DFT results

Crystal	Symmetry	Case	Method	Remark	Result	measured
Al3V3N8	R-3m	-4.5% biaxial strain in the (0001) plane	PBE	-	average volume per atom 9.3 Å³/atom	-
gamma-AlH₃	-	uniaxial strain ∥ [100]: +2%	vdW-DF	-	average volume per atom 10.3 Å³/atom	unstrained AlH3 (Pnnm): volume 9.52 Å³/atom (293 K, diffraction)
Mo₂S₃Se	P3̄m1	-	PBE+D3(BJ)	-	average volume per atom 17.9 Å³/atom	-
BaReSbBi	I4/mmm	-	PBEsol	doubtful	DOS within ~0.2 eV of E_F 0.674 states/eV per atom	-
Bi₂O₃	Fd3̄m	-	r2SCAN+D3(BJ)	-	harmonic mean of the directional hole effective masses 3.237 m0	-
CaSnO₃	R3m	pressurized to 16 GPa	GW (G₀W₀@PBE)	-	calculated energy gap 4.97 eV	CaSnO3 (Pnma) at ambient pressure: optical gap 4.44 eV (at an unstated temperature)
wurtzite SiC	-	-	GW (G₀W₀@PBE)	-	calculated direct band gap 4.961 eV	SiC (3C, F-43m): smallest direct gap 6.0 eV (298 K)
Ni2GeSi	Pmn21	+3% biaxial strain in the (001) plane	WC	-	DOS within ~0.2 eV of E_F 0.281 states/eV per atom	-
CaTi4S8	R-3m	-	HSE03	-	calculated energy gap 0.00 eV	-
Hg₂SSe	P4̄m2	-	PBE	-	average volume per atom 28.9 Å³/atom	-
zinc-blende MgO	-	-	PET-OMat-S (machine-learned potential)	-	average volume per atom 12.3 Å³/atom	MgO (Fm-3m): volume 9.33 Å³/atom (diffraction)
GaAlO₃	Cm	under biaxial strain of -1.6% in the (001) plane	vdW-DF-C09	-	m_e* 0.31 m0	-
HgZnS2	P3m1	-	PET-OMAD-S+D3(BJ) (machine-learned potential)	-	frequency of the lowest Γ-point optical mode (negative values denote imaginary frequencies) 35.43 1/cm	-
SnGeSi₂O₈	Cmm2	under biaxial strain of -0.8% in the (100) plane	PBEsol	-	m_e* 0.32 m0	-
Sc2O3	R-3c	-2% uniaxial strain along [1-100]	HSE03	-	calculated direct band gap 5.936 eV	unstrained Sc2O3 (cubic, Ia-3): band gap 6.0 eV
Li₂InGaO₄	P2/m	-	MACE-MPA-0 (machine-learned potential)	-	bulk elastic modulus 107 GPa	-